{"formula": "TcO2", "sg": "I41/amd, no. 141", "experimental value": "TcO2 (P21/c): formation enthalpy -457.9 kJ/mol (solution calorimetry)", "xc": "optB86b-vdW", "formation enthalpy [eV/atom]": -1.35}
{"formula": "AlGa3P3N", "sg": "R3m, no. 160", "xc": "GGA-PBE", "formation enthalpy [eV/atom]": -0.36}